SrCoPd (P21/m)
functional: r2SCAN meta-GGA
average volume per atom: 21.4 Å^3/atom

CoCuBa2N2 (P4_2/mnm, #136)
functional: r2SCAN meta-GGA
average volume per atom: 19.3 Å^3/atom

CuW (P-3, #147)
functional: r2SCAN meta-GGA
average volume per atom: 13.8 Å^3/atom

Mn23Ti6 (Fm-3m, #225)
functional: r2SCAN meta-GGA
average volume per atom: 14.4 Å^3/atom

MoSn3As6 (C2/m)
functional: r2SCAN+rVV10
average volume per atom: 22.1 Å^3/atom

CuBS2 (Pmc2_1, #26)
functional: r2SCAN meta-GGA
average volume per atom: 14.1 Å^3/atom

Rb3AgO (Pm-3m)
functional: r2SCAN meta-GGA
average volume per atom: 34.8 Å^3/atom

Al2FeMnTh (I-4m2, #119)
functional: r2SCAN meta-GGA
average volume per atom: 19.2 Å^3/atom

Co9Se8 (Fm-3m, #225)
functional: r2SCAN meta-GGA
average volume per atom: 16.6 Å^3/atom

Sn3NbTe5 (Cmcm)
functional: r2SCAN+rVV10
average volume per atom: 30.6 Å^3/atom

ZrHfNi2S6 (Fdd2, #43)
functional: r2SCAN+rVV10
average volume per atom: 19.0 Å^3/atom

CaCO3 (P2_1/c, #14)
functional: r2SCAN meta-GGA
average volume per atom: 9.8 Å^3/atom
experiment: CaCO3 (R-3c): volume = 12.20 Å³/atom (diffraction)